First-principles data

We ran HSE06@PBE on Mg5Cd3Se8 (P222) and found that its calculated smallest direct gap is 2.649 eV.
We ran r2SCAN on Ti$_3$Fe$_5$ intermetallic (Im-3m) (remark: doubtful) and found that its density of states within about 0.2 eV of the Fermi level is 0.449 states/eV per atom, its spin polarisation near the Fermi level is -24.61 % and its largest spin moment on one atom is 2.655 μB.
We ran PBE on a 2D form of GeBi$_2$Te$_4$ (ε$_{biax}$ = +3% in plane) (remark: doubtful) and found that its electron affinity is 5.4 eV.
We ran PBEsol+D3(BJ) on InCuC$_2$O$_6$ (R-3) (+1.5% isotropic strain within the (0001) plane) and found that its volume is 10 Å³/atom.
We ran PET-OMat-S+D3(BJ) (machine-learned potential) on Zr$_3$Ge$_3$Si$_6$N$_{16}$ (P1) and found that its volume is 12 Å³/atom.
When ZnSnPSb (I212121) is calculated with PBEsol (remark: doubtful), the shear modulus (Hill average) is 29.06 GPa, the Young's modulus (Hill average) is 74.62 GPa, the Poisson's ratio (Hill average) is 0.284, the longitudinal speed of sound in a polycrystal is 4.261 km/s, the transverse speed of sound in a polycrystal is 2.341 km/s and the elastic Debye temperature is 261.0 K.
When Sc$_2$GaAlO$_6$ (scandium gallium aluminum oxide) (P-6m2) is calculated with PBE, the mean electron effective mass is 0.54 m_e.
We ran r2SCAN on LaYAl$_2$O$_6$ (lanthanum yttrium aluminum oxide) (Imm2) and found that its calculated smallest direct gap is 4.734 eV.
When W$_2$S$_3$Se (P-3m1) is calculated with PBE+D3(BJ), the energy relative to the P3m1 order is 0.909 meV/atom.
When tetragonal yttrium oxychloride ((001) in-plane biaxial strain of +3%, no out-of-plane cell relaxation) is calculated with MACE-MPA-0 (machine-learned potential), the energy relative to the unstrained cell is 18.08 meV/atom and the mean in-plane stress, positive in tension is 5.286 GPa.
When NbW$_3$ intermetallic (Cmmm) is calculated with PBEsol, the volume is 16 Å³/atom.
We ran PET-OMat-S (machine-learned potential) on Mn$_3$PtCu$_2$Sb$_3$ (manganese platinum copper antimonide) (P3m1) and found that its lowest optical phonon at the zone centre (negative if imaginary) is 45.83 cm⁻¹.
We ran RPBE on LaBiAl$_2$O$_6$ (lanthanum bismuth aluminum oxide) (Fm-3m) (remark: doubtful) and found that its hole mass (harmonic mean over directions) is 1.328 m_e.
When WTi$_3$Si$_4$ (tungsten titanium silicide) (Pmm2) ((010) in-plane biaxial strain of +1%, no out-of-plane cell relaxation) is calculated with PBEsol, the density of states within about 0.2 eV of the Fermi level is 0.508 states/eV per atom, the energy relative to the unstrained cell is 2.979 meV/atom and the mean in-plane stress, positive in tension is 3.166 GPa.
We ran LDA on C14 Os$_2$Zr and found that its density of states within about 0.4 eV of the Fermi level is 0.906 states/eV per atom.
As measured, unstrained CoPt (P4/mmm) has an ordered moment of 1.7 μB (powder, for Co, neutron diffraction). We ran LDA on CoPt intermetallic (P-6m2) (constrained to the CoCu lattice) and found that its density of states within about 0.2 eV of the Fermi level is 0.925 states/eV per atom, its mean Fermi velocity is 4.180 10⁵ m/s, its spin polarisation near the Fermi level is -54.44 % and its largest spin moment on one atom is 1.650 μB.
As measured, HgSe (F-43m) has a band gap of 0.0 eV (zero-gap material). We ran PBEsol on mercury selenide (HgSe) (P3$_2$21) and found that its calculated smallest direct gap is 1.181 eV.
We ran HSE06@PBE on alumotantite (aluminum tantalate) (-3% isotropic strain within the (100) plane) (remark: doubtful: the k-points may have missed a band edge, or a crossing of bands) and found that its calculated band gap is 5.3 eV.
Experimentally, unstrained GeO2 (rutile, P42/mnm) has a band gap of 4.6 eV. We ran r2SCAN on argutite (germanium dioxide) (+1% isotropic strain within the (100) plane) and found that its calculated smallest direct gap is 2.232 eV.
When Ag$_2$Cu$_3$Al$_5$ intermetallic (C2/m) ([001]–[010] shear strain: +6.75%) is calculated with EAM (force field) (remark: doubtful: it relaxed to a cell whose proportions differ from the given one's by over 8%), the energy relative to the unstrained cell is 4.360 meV/atom and the shear stress is 1.114 GPa.
We ran PET-MAD-S 1.6 (machine-learned potential) on Ag2FCl (P4/mmm) and found that its volume is 18 Å³/atom.
When ZrMo$_3$N$_4$ (zirconium molybdenum nitride) (P2/m) is calculated with MACE-MPA-0 (machine-learned potential), the formation energy is -0.6 eV/atom.
In experiments on TiO2 (P42/mnm), the volume is 10.38 Å³/atom (diffraction). We ran r2SCAN on titanium dioxide-II and found that its volume is 10 Å³/atom.
We ran r2SCAN+rVV10 on CoNi7SiGe7 (Cm) (+0.75% biaxial strain in the (100) plane) (remark: doubtful: the average over energy may be far from the value at the Fermi level itself, and can even change the other way) and found that its density of states within about 0.4 eV of the Fermi level is 0.299 states/eV per atom.
When CuPt-ordered Ga$_2$PAs (+1.5% isotropic strain within the (11-20) plane) is calculated with GFN1-xTB (tight binding), the energy relative to the unstrained cell is 4.012 meV/atom and the mean in-plane stress, positive in tension is 1.833 GPa.
When MoTaSe$_3$Te (P3m1) is calculated with vdW-DF-cx, the density of states at the Fermi level is 0.768 states/eV per atom.
Experimentally, NbC (Fm-3m) at ambient pressure has a zone-centre TO phonon of 17 THz (zone-centre optical mode, TO and LO not distinguished). We ran PBEsol on cubic niobium carbide (at 3 GPa) (remark: without LO-TO splitting) and found that its highest zone-center phonon frequency is 552 cm-1.
We ran PBEsol on SnZn$_2$SiO$_6$ (R3) and found that its lattice constant a is 5.078 Å, its lattice constant c is 13.69 Å, its density is 6.090 g/cm³, its mean distance to the nearest neighbour is 1.876 Å, its shortest distance from O to its first shell of neighbours is 1.787 Å and its longest distance from O to its first shell of neighbours is 2.033 Å.
We ran GFN1-xTB (tight binding) on a 2D form of Ti$_3$SnSe$_8$ (titanium tin selenide) and found that its calculated band gap is 0.0 eV.
We ran PET-MAD-S 1.6 (machine-learned potential) on Mg$_3$ZnO$_4$ (magnesium zinc oxide) (Pmmm) (-1% strain applied along the [100] axis) and found that its volume is 9 Å³/atom.
When δ2-molybdenum mononitride is calculated with PBE, the lowest optical phonon at the zone centre (negative if imaginary) is 127.3 cm⁻¹.
When MgLu$_2$O$_4$ (magnesium lutetium oxide) (I4/mmm) is calculated with PBE (remark: doubtful; without LO-TO splitting), the highest zone-center phonon frequency is 847 cm-1.